Computed values

[hybrid DFT (HSE06)] Mg7Mo16O56Ru [P1]: average volume per atom = 16 Å^3/atom
[DFT (r2SCAN)] O12P4RbY [P21/c]: average volume per atom = 13 Å^3/atom
[DFT (r2SCAN)] FeMg4P6Rh6 [Im-3m]: average volume per atom = 14 Å^3/atom
[DFT (r2SCAN)] BaKO6ScW [P3m1]: average volume per atom = 14 Å^3/atom
[DFT (r2SCAN)] Cr4O13Rb2 [P21/c]: average volume per atom = 17 Å^3/atom [lab value: volume 16.96 Å³/atom (diffraction)]
[DFT (r2SCAN)] BaSrCa2F8 [I4/mmm]: average volume per atom = 16 Å^3/atom
[DFT (r2SCAN)] MoGaGe [Pnma]: average volume per atom = 16 Å^3/atom
[DFT (PBEsol)] C3Cr2Th2 [C2/m]: average volume per atom = 14 Å^3/atom
[r²SCAN+rVV10] BaAgAsS3 [P21/c]: average volume per atom = 24 Å^3/atom
[r²SCAN+rVV10] BeInLiMgTe4 [I-4]: average volume per atom = 30 Å^3/atom
[r²SCANh] Pb8Ti15TcO39N [Cm]: average volume per atom = 14 Å^3/atom
[DFT (r2SCAN)] FeO4V [P-43m]: average volume per atom = 12 Å^3/atom [lab value: FeO4V (Cmcm): volume 11.86 Å³/atom (diffraction)]
[r²SCANh] Ca23PtSb8(BO3)8 [P-6m2]: average volume per atom = 18 Å^3/atom
[DFT (r2SCAN)] FeCo47Si23B [P1]: average volume per atom = 10 Å^3/atom
[hybrid DFT (HSE06)] LaO12Y7 [C2/c]: average volume per atom = 15 Å^3/atom
[DFT (r2SCAN)] Hf2LaN3 [P-3m1]: average volume per atom = 13 Å^3/atom
[hybrid DFT (HSE06)] Ce2O10Rb2Ti3 [Cmce]: average volume per atom = 14 Å^3/atom
[DFT (r2SCAN)] Be7CuZn4 [R3m]: average volume per atom = 10 Å^3/atom
[DFT (PBEsol)] ClCu2HIrLa4Si3 [P3m1]: average volume per atom = 20 Å^3/atom
[DFT (r2SCAN)] CoNi2 [P-3m1]: average volume per atom = 11 Å^3/atom
[DFT (r2SCAN)] Mg2Si2Sr [I4/mmm]: average volume per atom = 23 Å^3/atom
[DFT (r2SCAN)] Pt8AsTe7 [R3m]: average volume per atom = 23 Å^3/atom
[DFT (r2SCAN)] Bi2CoMn4 [I4/mcm]: average volume per atom = 19 Å^3/atom
[DFT (r2SCAN)] rock-salt EuO: average volume per atom = 16 Å^3/atom [lab value: volume 17.01 Å³/atom (diffraction)]